DFT results

RbCrSnSe4 (P1, No. 1) | LDA+U | magnetic moment: 0.4 μB/atom
IrNi5 (C2/m, No. 12) | r2SCAN-L | magnetic moment: 0.7 μB/atom
Sr4Hf3RuO12 (P4/mmm) | HSE06 hybrid DFT | magnetic moment: 0.1 μB/atom
Ca2CeIr (Cmcm, No. 63) | HSE06 hybrid DFT | magnetic moment: 0.3 μB/atom
MnRu4Sn3 (I4/mmm, No. 139) | DFT (PBEsol) | magnetic moment: 0.0 μB/atom
VInSbF6 (P3), spins up-up-down | r2SCAN0 | magnetic moment: 0.1 μB/atom
CsCl-type CoSi (Pm-3m, No. 221) | WC | magnetic moment: 0.2 μB/atom
SrMnBi2 (I-4m2, No. 119), at 1.5 GPa | DFT (PBEsol) | magnetic moment: 0.0 μB/atom
LiMn3C (Pm-3m, No. 221) | AM05 | magnetic moment: 1.2 μB/atom
VSn3Se8 (P2/m, No. 10) | rev-vdW-DF2 | magnetic moment: 0.1 μB/atom
MnCo2Ge (Fm-3m) | BLYP | magnetic moment: 1.3 μB/atom; vs experiment: saturation moment per atom 1.25 μB (polycrystal, 4.2 K, magnetisation at 70 kOe)
MnRe2O8 (P-3m1, No. 164), +1% biaxial strain in the (0001) plane | HSE06 hybrid DFT (remark: not the ground state) | magnetic moment: 0.5 μB/atom
O'3-NaNiO2, +1.5% biaxial strain in the (001) plane | DFT (PBEsol) | magnetic moment: 0.2 μB/atom
C10H24Cu2N4O8 (P-1, No. 2), at 8 GPa | HSE12s (remark: not the ground state) | magnetic moment: 0.0 μB/atom
FeCo4In5 (P4/mmm, No. 123) | DFT (PBEsol) (remark: doubtful) | magnetic moment: 0.3 μB/atom
CuMoO4 (P4/nbm, No. 125) | r2SCAN meta-GGA | magnetic moment: 0.2 μB/atom
HNiOF (R3m), spins up-up-down-down | AM05 | magnetic moment: 0.0 μB/atom
CoAl2SO8 (Cmmm, No. 65) | r2SCAN-L | magnetic moment: 0.1 μB/atom
MnNi5Al4 (P4/mmm, No. 123) | PBEsol+SOC | magnetic moment: 0.4 μB/atom
Cs2RhF5 (P4/mmm) | DFT (PBEsol) | magnetic moment: 0.0 μB/atom
TiFeCoSi (P4222) | DFT (PBEsol) | magnetic moment: 0.2 μB/atom; vs experiment: TiFeCoSi (F-43m): saturation moment per atom 0.3108 μB (magnetometry)
TaRuCoGa (F-43m), +1% biaxial strain in the (111) plane | DFT (PBEsol) | magnetic moment: 0.2 μB/atom
Ba2NiP2 (I4/mmm) | r2SCAN+rVV10 | magnetic moment: 0.4 μB/atom
zircon-type GdVO4, +1% uniaxial strain along [110] | DFT (PBEsol) | magnetic moment: 1.2 μB/atom